[PBEsol] AgCu3Al3 (I4mm): enthalpy of formation = -0.1 eV per atom
[SOGGA] Nb4Zn3 (#191): enthalpy of formation = -0.1 eV per atom
[BEEF-vdW] RbKSc2P2O (#107): enthalpy of formation = -1.5 eV per atom
[MS1] Au4In3Sn3Sb2 (#160) (remark: doubtful: it includes the strain energy of another functional's geometry): enthalpy of formation = -0.2 eV per atom
[rVV10] C9H10N2 (#4): enthalpy of formation = -0.1 eV per atom
[HSE06] Ba2I3Br (#164): enthalpy of formation = -2.0 eV per atom
[r2SCAN+D3(BJ)] In2Se3S2 (#8): enthalpy of formation = -0.5 eV per atom
[WC] K2TeAt6 (I4/m) (remark: doubtful: it includes the strain energy of another functional's geometry): enthalpy of formation = -0.8 eV per atom
[LDA] YAgCuGa (F-43m): enthalpy of formation = -0.3 eV per atom
[r2SCAN] Y4Hf3 (#139): enthalpy of formation = 0.2 eV per atom
[PBEsol] Sb4MnSe8 (#166): enthalpy of formation = -0.2 eV per atom
[MACE-MPA-0 (machine-learned potential)] Ni5CuIn4 (#123): enthalpy of formation = -0.1 eV per atom
[vdW-DF-C09] ZnIrH6 (#148) (remark: doubtful: it includes the strain energy of another functional's geometry): enthalpy of formation = 0.2 eV per atom
[LDA] Cs2RbFeF6 (#87), spins ferromagnetic (remark: doubtful: it includes the strain energy of another functional's geometry): enthalpy of formation = -2.8 eV per atom
[PBEsol] TaNi7 (#139): enthalpy of formation = -0.2 eV per atom
[r2SCAN] MgTl2CdF6 (P4/mmm): enthalpy of formation = -2.7 eV per atom
[PET-MAD-S 1.6 (machine-learned potential)] MgCdSi2As4 (#40): enthalpy of formation = -0.2 eV per atom
[MACE-MPA-0 (machine-learned potential)] silicon dioxide (SiO2) (#141): enthalpy of formation = -2.7 eV per atom; vs experiment: SiO2 (α-tridymite): formation enthalpy = -909 kJ/mol
[r2SCAN] Sr2HfNbSe6 (#123): enthalpy of formation = -1.5 eV per atom
[TM] Nb5Se4 (#87) (remark: doubtful: it includes the strain energy of another functional's geometry): enthalpy of formation = -0.8 eV per atom
[N12] TaNb2Cr4Mo (#47): enthalpy of formation = 0.1 eV per atom
[PBEsol] Ti6Ga2C (#123): enthalpy of formation = -0.5 eV per atom
[MS-B86bl] Pr2O2S (P-3m1) (remark: doubtful: the cell isn't fully relaxed): enthalpy of formation = -3.1 eV per atom; vs experiment: formation enthalpy = -1743 kJ/mol (powder, average of compiled experimental values)
[HSE06] SrZnYTaO6 (#216): enthalpy of formation = -2.7 eV per atom
[SevenNet-0 (machine-learned potential)] Ni4CoAl5 (P4/mmm): enthalpy of formation = -0.7 eV per atom
[rSCAN] BaLuCuFeO5 (P4mm) (remark: not the ground state; doubtful: it includes the strain energy of another functional's geometry): enthalpy of formation = -2.4 eV per atom
[r2SCAN] Hf2Co (#140): enthalpy of formation = -0.2 eV per atom
[revTPSS] PtAg2CuIn2 (P3m1) (remark: doubtful: it includes the strain energy of another functional's geometry): enthalpy of formation = -0.1 eV per atom
[r2SCAN] Ru2P2SeS (P-1), P-1 order with 36% unlike pairs: enthalpy of formation = -0.6 eV per atom
[PBEsol] NbZrGe2O8 (#111): enthalpy of formation = -2.3 eV per atom
[r2SCAN] In2Sc3Ga2As7 (#107): enthalpy of formation = -0.7 eV per atom
[r2SCAN] Sc4TeSe5 (#5): enthalpy of formation = -1.8 eV per atom